Q: What does HSE12 give for CsNbO3 (space group R3m) (on the lattice of TlNbO3)?
A: The lowest zone-center optical phonon frequency (negative if imaginary) is 176.4 1/cm.

Q: What does PBEsol give for Ca4Se3Te (space group I4/mmm, #139)?
A: The calculated band gap Eg is 1.7 eV.

Q: What does PBEsol give for Ga3RuFe2 (space group P4/mmm, #123)?
A: The polycrystalline transverse sound velocity is 3.064 km/s and the Debye temperature from elastic constants is 442.0 K.

Q: What does PET-OMAD-S (machine-learned potential) give for In4Sr3BaN4 (space group I4mm, #107)?
A: The bulk modulus is 60 GPa.

Q: What does LDA give for Ag2Au2Mg4SrBa (space group Amm2, #38)?
A: The formation energy from the elements is -0.4 eV/atom.

Task: estimate the r2SCAN result for insoluble anhydrite (CaSO4) (+1.6% uniaxial deformation along [100]).
Answer: volume per atom 13 Å^3/atom
In experiments on unstrained CaSO4 (Cmcm), the volume is 12.73 Å³/atom (diffraction).

Q: What does PBEsol give for Sn3Ge3SeS3Te2 (space group Cm, #8)?
A: The volume per atom is 24 Å^3/atom.

Task: estimate the LDA result for TiTaWC3 (space group P-6, #174).
Answer: DOS within ~0.2 eV of EF 0.939 states/eV per atom

Task: estimate the HSE06 result for ZnAgAu2 (space group P4/mmm, #123) (remark: without LO-TO splitting).
Answer: highest phonon wavenumber at q = 0 (without LO–TO splitting) 166 1/cm

Task: estimate the r2SCAN result for AlNiPtCo2Si (space group I2_12_12_1, #24) (under biaxial strain of -1.5% in the (100) plane).
Answer: lattice constant a 5.492 Å, cell length b 5.394 Å, c-axis lattice parameter 10.65 Å, calculated density 8.984 g/cm³, mean nearest-neighbor separation 2.302 Å and shortest Al nearest-neighbour distance 2.329 Å

Task: estimate the HSEsol result for CdAg2GeSe3Te (space group Cm, #8) (under biaxial strain of +1.6% in the (010) plane).
Answer: calculated band gap Eg 0.6 eV

Q: What does LDA give for H2SO4 (space group C2/c) (at 3 GPa)?
A: The volume per atom is 9 Å^3/atom.
Experiment gives H2SO4 (C2/c) at ambient pressure a volume of 11.15 Å³/atom (diffraction).

Q: What does r2SCAN give for Ag3CaSr2 (space group P4/mmm, #123)?
A: The c-axis resistivity scaling figure of merit (ρ0λ) is 13.31 10⁻¹⁶ Ω m².

Task: estimate the PBEsol result for ZnRuTi2 (space group P4/mmm, #123).
Answer: volume per atom 15 Å^3/atom

Task: estimate the PBEsol result for Zn4CdSe2Te3 (space group R3m, #160).
Answer: lowest zone-center optical phonon frequency (negative if imaginary) 26.92 1/cm

Q: What does HSE06+BSE give for alpha-PbO2-type GeO2 (under +1.5% shear between [010] and [100])?
A: The refractive index n at 589 nm with electron-hole interaction is 2.019.
Measurements on unstrained GeO2 (amorphous) find a refractive index of 1.571.

Q: What does HSE06 give for CdCsAs (space group P4/nmm, #129)?
A: The calculated min. direct gap is 0.938 eV.

Q: What does PBEsol give for CoNiO2 (space group R-3m, #166) (under biaxial strain of +2.4% in the (0001) plane)?
A: The DOS within ~0.2 eV of EF is 0.488 states/eV per atom, the average Fermi velocity is 2.191 10⁵ m/s, the strain energy per atom is 10.21 meV atom⁻¹ and the half-trace of the in-plane stress tensor (compression negative) is 7.087 GPa.

Q: What does optB88-vdW give for Ti3S4Se2 (space group Cm, #8) (remark: doubtful: it includes the strain energy of another functional's geometry)?
A: The formation energy from the elements is -1.4 eV/atom.

Task: estimate the PET-MAD-S 1.6 (machine-learned potential) result for In4Al3P4Bi3 (space group R3m, #160).
Answer: volume per atom 28 Å^3/atom

Q: What does LDA+SOC give for In2AuPd (space group P-3m1, #164) (+3% equibiaxial strain in (0001), other strain components zero)?
A: The DOS within ~0.2 eV of EF is 0.430 states/eV per atom and the average Fermi velocity is 8.810 10⁵ m/s.

Q: What does PBEsol+DMFT give for Fe4Y4BC3 (space group I4mm, #107)?
A: The largest paramagnetic-state d-shell local moment at long times is 0.266 μB, the maximum instantaneous local moment of a d shell is 1.716 μB and the quasiparticle mass enhancement is 1.235.

Q: What does PBEsol give for PdLiKF6 (space group P312, #149)?
A: The volume per atom is 15 Å^3/atom.

Q: What does LDA give for SnTi3 (space group Cmcm, #63)?
A: The volume per atom is 17 Å^3/atom.